La3AlO (space group Pm-3m), strained +2.25% in shear between [110] and [001] by r2SCAN meta-GGA => dimensionless electron–phonon coupling λel-ph 0.309, mean free path of electrons at 300 K 8.155 nm
NbRh2Zn (space group P4/mmm) by optB86b-vdW => cell volume per atom 15 Å3/atom
SeO2 (space group P42/mbc) by rVV10 (remark: without LO-TO splitting) => top zone-centre optical mode 868 cm-1
YHfPdCu (space group F-43m) by r2SCAN+SOC => DOS near EF (about ±0.2 eV) 0.666 states/eV per atom
Sr2Mn2SnGe (space group Imma) by DFT (PBEsol) (remark: not the ground state) => average distance from Ge to its 4 nearest neighbors 2.532 Å
Rb2NaInF6 (space group Fm-3m) by G0W0+BSE => electron–hole binding energy of the lowest direct excitonic state 2.131 eV, lowest bright exciton energy 7.855 eV, refractive index at 589 nm including excitonic effects 1.452
Hg3ZnSe2Te2 (space group Pmm2) by r2SCAN meta-GGA => lowest Γ-point phonon frequency excluding acoustic modes (imaginary reported as negative) 16.10 cm-1, direction-averaged lattice contribution to the thermal conductivity at 300 K 0.487 W/(m·K), isotropic average of the lattice thermal conductivity tensor at 300 K in the absence of isotopic disorder 0.488 W/(m·K)
ZrSnPtS6 (space group P3m1), strained +0.75% in shear between [1-100] and [0001] by DD-r2SCANH => calculated lowest direct bandgap 2.057 eV
Ag2HgGeS2Te2 (space group C2), [010] axis strained uniaxially by -4.5% by MACE-MPA-0 (machine-learned potential) (remark: without LO-TO splitting) => top zone-centre optical mode 304 cm-1
VNbC2 (space group P-6m2) by DFT (PBEsol) => ρ(300 K) 25 μΩ cm
AgGaS2 (space group P3m1) by r2SCAN+D3(BJ) => cell volume per atom 18 Å3/atom [experiment: AgGaS2 (I-42d): volume = 21.30 Å³/atom (diffraction)]
LaCuAl2Ga (space group I4mm) by r2SCAN+SOC => ΔEf -0.6 eV atom⁻¹
Sn5Pb3Si2 (space group Cm) by TASK => DOS near EF (about ±0.2 eV) 0.069 states/eV per atom
antiperovskite Mn3InN by DFT (PBEsol) => lowest Γ-point phonon frequency excluding acoustic modes (imaginary reported as negative) 152.2 cm-1
alpha-SnSe (space group Pnma), [100] axis strained uniaxially by -0.8% by DFT-LDA => total energy per atom referenced to zero strain 0.308 meV/atom, axial stress under uniaxial loading (tensile positive) -0.506 GPa
Ni2CuMg3 (space group P-3m1) by DFT (PBEsol) (remark: without LO-TO splitting) => top zone-centre optical mode 303 cm-1